Simulation summary

CaZn₃Al₄ (space group P4/mmm) / HSEsol / volume 18 Å³ per atom
Cs₅CuO₂Te (space group P4/mmm), at 0.5 GPa / LDA+U / volume 34 Å³ per atom
Be₅Pt (space group F4̄3m) / AM05 / volume 9 Å³ per atom
Ca₆PdSb₂Au₃ (space group Immm) / r2SCAN / volume 25 Å³ per atom
germanium ditelluride (space group Fdd2), -3% biaxial strain in the (001) plane / PBEsol / volume 34 Å³ per atom
W4Mo3 (space group R3m) / r2SCAN+D3(BJ)-ATM+SOC / volume 16 Å³ per atom
strontium pyrophosphate (space group C2/m) / r2SCAN / volume 15 Å³ per atom [expt.: Sr2P2O7 (Pna21): volume = 14.42 Å³/atom (diffraction)]
ordered Mg₀.₂₅Cd₀.₂₅Zn₀.₅S (space group P4̄2m) / mBEEF / volume 22 Å³ per atom